Task: estimate the PBEsol result for an Au-for-Os substitution in B2 OsTi (1 in every 16 substituted).
Answer: substitution energy 1.50 eV

Task: estimate the PBEsol result for the (11-20) surface of GaAlPSb (R3m) (6.2 Å film).
Answer: mean distance to the nearest neighbour 2.431 Å, distance between the film's outermost nuclei 4.926 Å and shortest distance between two atoms 2.330 Å

When Os2Sc (P63/mmc) is measured, a = 5.188, c = 8.505 Å (MgZn2 type (C14)).
Q: What does r²SCAN give for hexagonal Laves phase Os2Sc?
A: The density is 14.23 g/cm³, the mean distance to the nearest neighbour is 2.693 Å, the lattice constant a is 5.166 Å, the lattice constant c is 8.590 Å and the mean distance from Sc to its 16 nearest neighbours is 3.077 Å.

Q: What does AM05 give for Cu5Ni2(1 0 0) surface (C2/m, #12) (11.9 Å thick film) (remark: doubtful)?
A: The density of states within about 0.2 eV of the Fermi level is 0.691 states/eV per atom.

Q: What does rev-vdW-DF2 give for a Mo-for-Zr substitution in ZrTe5 (Cmcm, #63) (1 in every 6 substituted)?
A: The substitution energy is 3.16 eV.

Task: estimate the r²SCAN result for ordered CdS0.75Te0.25(11-20) surface (R-3m, #166) (9.7 Å thick film).
Answer: mean distance to the nearest neighbour 2.666 Å, distance between the film's outermost nuclei 8.914 Å and shortest distance between two atoms 2.586 Å

Q: What does PBE give for a neutral Ga-on-Al antisite (site 3 of 3) in GaAl5As6 (C2/m) (36-atom cell)?
A: The mean outward shift of the defect site's first shell of neighbours is 0.031 Å and the largest shift of a host atom is 0.052 Å.

Q: What does PBEsol give for ordered ZnTe0.75S0.25 (P-43m, #215)?
A: The volume is 26.3 Å³ per atom.

Q: What does PBEsol give for NbCuCs2Se4(1 0 0) surface (Fddd, #70) (7.1 Å thick film)?
A: The work function is 3.74 eV.

Q: What does PBE give for Ag2Na3Cl5 (R-3m, #166) (remark: without LO-TO splitting)?
A: The highest zone-center phonon is 232 cm⁻¹.

In the lab, TiFe (Pm-3m) shows a Debye temperature of 529 K (CsCl type, Mossbauer lattice temperature from 78-295 K slope, bare Fe atom mass assumed, 57Fe Mossbauer recoil-free fraction).
Task: estimate the PET-OMat-S (machine-learned potential) result for TiFe (Pm-3m, #221).
Answer: longitudinal speed of sound in a polycrystal 6.791 km/s, transverse speed of sound in a polycrystal 3.745 km/s and elastic Debye temperature 530.0 K

Task: estimate the r²SCAN result for a Pd-for-Co substitution (next to 5 Co, 2 Ge, 3 Ni and 3 Si) in NiCo3SiGe (Pm, #6) (16.7% Pd-doped).
Answer: density of states within about 0.4 eV of the Fermi level 0.523 states/eV per atom, spin polarisation near the Fermi level -30.81 %, net spin moment of the cell 4.322 μB and largest spin moment on one atom 1.297 μB

Q: What does r²SCAN give for Al2NiRu(1 1 0) surface (P4/mmm, #123) (6.3 Å thick film) (remark: doubtful: it includes the strain energy of another functional's geometry)?
A: The surface energy is 2.12 J/m².

Task: estimate the PBE result for a (110)-cut slab of AlCo (~8 Å thick, outermost Al replaced by Ru).
Answer: work function 5.04 eV

Task: estimate the PBEsol result for a N-for-O substitution (site 3 of 6) in ordered Mg0.5Zn0.5O (Pm, #6) (1 in every 12 substituted).
Answer: net spin moment of the cell 0.998 μB and largest spin moment on one atom 0.344 μB

Experimentally, Al0.5Ga1.5O3 (alloy, monoclinic beta, C2/m) has a band gap of 5.15 eV (film, XPS energy loss onset).
Q: What does revPBE give for AlGa3O6 (Cm)?
A: The computed band gap is 2.81 eV.

Task: estimate the PBEsol result for a Mg-for-Ag substitution in L12 AgAu3 (Pm-3m, #221) (1 in every 8 substituted).
Answer: density of states within about 0.4 eV of the Fermi level 0.300 states/eV per atom

Task: estimate the PBEsol result for VNbN2(11-20) surface (P-6m2, #187) (7.2 Å thick film).
Answer: work function 4.01 eV

Task: estimate the r2SCAN+D3(BJ) result for a Sb-for-Sn substitution in SnMoS4 (P-6m2, #187) (1 in every 4 substituted).
Answer: lattice constant a 3.372 Å, lattice constant c 12.25 Å, mean distance from the doped site to its 6 nearest neighbours 2.584 Å and change in volume per atom 0.279 %

Q: What does r²SCAN give for CuAgCo(11-20) surface (P3m1, #156) (4.0 Å thick film) (remark: not the ground state)?
A: The density of states within about 0.2 eV of the Fermi level is 0.451 states/eV per atom, the spin polarisation near the Fermi level is -44.63 % and the largest spin moment on one atom is 2.083 μB.

Task: estimate the PBE+D3(BJ) result for GaSb.
Answer: volume 28.7 Å³ per atom

Q: What does B3LYP give for Ge2SeS3 (Cm)?
A: The computed band gap is 2.78 eV.

Q: What does LDA give for a two-dimensional structure of Ga6Te2SeS3 (remark: doubtful)?
A: The ionization energy is 6.01 eV.

Task: estimate the PBEsol result for ordered Mg0.25Zn0.75S(1 0 0) surface (Pmn21, #31) (3.8 Å thick film).
Answer: mean distance to the nearest neighbour 2.256 Å, distance between the film's outermost nuclei 2.837 Å and shortest distance between two atoms 2.230 Å

Task: estimate the PET-MAD-S 1.6 (machine-learned potential) result for a P-for-As substitution in ordered In0.5Ga0.5As0.5Sb0.5 (R3m, #160) (1 in every 7, with +1.5% equibiaxial strain parallel to (0001) in the ordered crystal's frame).
Answer: substitution energy 0.23 eV

Q: What does PBEsol give for Zr2Si (I4/mcm, #140)?
A: The density of states within about 0.4 eV of the Fermi level is 0.572 states/eV per atom.

Task: estimate the LDA (VWN) result for a sheet of NiBr2 (R-3m) (1 layer).
Answer: magnetic moment 0.67 μB per atom

Q: What does HSE06 give for an O-for-F substitution in FeLi3F6 (P-31m, #162) (16.7% O-doped)?
A: The computed gap between filled and empty levels is 3.382 eV, the net spin moment of the cell is 4 μB and the largest spin moment on one atom is 3.368 μB.

Task: estimate the PBE+D3(BJ) result for a two-dimensional structure of HfSeTe (P3m1, #156) (N = 2 layers).
Answer: work function 4.86 eV

Task: estimate the PBE result for the (0001) surface of Zr3N2 (R-3c) (7.9 Å film).
Answer: surface energy 2.33 J/m²

Q: What does LDA give for alpha-Sn(0 0 1) surface (Fd-3m, #227) (5.0 Å slab, dangling bonds saturated with H)?
A: The ionization energy is 5.61 eV.

Q: What does LDA give for ordered Ge0.25Si0.75(11-20) surface (R3m, #160) (7.8 Å slab, dangling bonds saturated with H)?
A: The computed smallest direct gap is 1.091 eV.